Computed values

Formula	Space group	Case	expt.	Method	Computed minimum direct energy gap [eV]
strontium lead titanium oxide SrPbTi$_2$O$_6$	I4mm	-	-	GGA-PBE	2.164
SnSi5C6	P3m1	-	-	GGA-PBE	2.389
AlIn$_2$BN$_4$	Pm	-	-	GGA-PBE	0.764
delafossite CuInO2	R-3m	-3% biaxial strain in the (0001) plane	-	GGA-PBEsol	0.714
TiSi3O8	C2/m	+2.25% biaxial strain in the (010) plane	-	LAK	2.568
wurtzite ZnS	-	wurtzite starting geometry	band gap 3.87 eV	r2SCAN meta-GGA	2.788
rocksalt KCl	-	(001) plane strained biaxially by -3.6%, remaining dimensions unchanged	unstrained KCl (rocksalt, Fm-3m): band gap 8.4 eV	PBE0@PBE	7.345
tantalum niobium oxide TaNbO$_5$	Pm	ε$_{biax}$ = +2% in the (010) plane	-	HSE06@PBE	4.578